DFT results

optB86b-vdW predicts that gamma-InSe (R3m) has a calculated E$_{g}$ of 0.23 eV. Measurements on it find a band gap of 1.35 eV (layered bulk crystal, polytype not specified, optical transmission).
r2SCAN+rVV10 predicts that TlAg$_{2}$InTe$_{4}$ (I$\bar{4}$2m) has a calculated E$_{g}$ of 0.00 eV.